First-principles data

At the r²SCAN+rVV10 level, CuGa2S4 (space group P-3m1, no. 164) shows a mean density of states in a window of roughly ±0.2 eV centred on E_F of 0.371 states/eV per atom. According to PBEsol+SOC, CoPd (space group R-3m, no. 166) (under 9 GPa) has a mean density of states in a window of roughly ±0.2 eV centred on E_F of 1.022 states/eV per atom, a largest local spin magnetic moment μ_spin of 1.845 μB and a largest single-atom μ_orb (magnitude) of 0.094 μB. Experiment gives CoPd (alloy, Fm-3m) at ambient pressure an ordered moment of 2 μB (for Co, neutron diffuse scattering). At the rSCAN level, Cd3PbSe4 (space group Pm-3m, no. 221) shows a mean density of states in a window of roughly ±0.2 eV centred on E_F of 0.128 states/eV per atom. At the DFT-HSE06 level, BaHgSi (space group P63/mmc) shows a mean density of states in a window of roughly ±0.2 eV centred on E_F of 0.155 states/eV per atom. At the DFT (LDA) level, Ni3In2Se2 (space group R-3m) (-1% uniaxial strain along [1-100]) shows a mean density of states in a window of roughly ±0.2 eV centred on E_F of 0.547 states/eV per atom. According to WC, RuIr (space group P-3m1, no. 164) (remark: doubtful: the average over energy may be far from the value at the Fermi level itself, and can even change the other way) has a mean density of states in a window of roughly ±0.2 eV centred on E_F of 0.885 states/eV per atom. At the DFT-PBEsol level, Ni5CuGa4 (space group P4/mmm, no. 123) (biaxially strained by -1.6% in the (001) plane) shows a mean density of states in a window of roughly ±0.2 eV centred on E_F of 0.474 states/eV per atom and a mean biaxial stress (tension positive) of -1.273 GPa. According to DFT-PBEsol, Mo2Cr3C2 (space group C2/m, no. 12) (under uniaxial strain of +2.4% in the [100] direction) (remark: doubtful: the average over energy may be far from the value at the Fermi level itself, and can even change the other way) has a mean density of states in a window of roughly ±0.2 eV centred on E_F of 0.651 states/eV per atom. According to SOGGA11, Cr2TiTe2Se2 (space group Cm, no. 8) (under uniaxial strain of -1% in the [100] direction) has a mean density of states in a window of roughly ±0.2 eV centred on E_F of 0.617 states/eV per atom, a spin polarization around the Fermi energy of 40.71 % and a largest local spin magnetic moment μ_spin of 3.087 μB. At the vdW-DF-cx level, V6O (space group P-31m, no. 162) (using the Fe6O cell parameters) shows a mean density of states in a window of roughly ±0.2 eV centred on E_F of 1.269 states/eV per atom. At the HSE12s level, CrRh2 (space group I4/mmm, no. 139) shows a mean density of states in a window of roughly ±0.2 eV centred on E_F of 0.602 states/eV per atom, a mean magnitude of the group velocity on the Fermi surface of 6.521 10⁵ m/s, a modulus of rigidity (Hill average) of 144.5 GPa, a Young's modulus E in the Hill approximation of 369.9 GPa, a single-crystal elastic constant C11 of 591.9 GPa and a single-crystal elastic constant C12 of 110.2 GPa. According to DFT-PBEsol, Au2SiS2Se (space group Imm2, no. 44) has a mean density of states in a window of roughly ±0.2 eV centred on E_F of 0.117 states/eV per atom.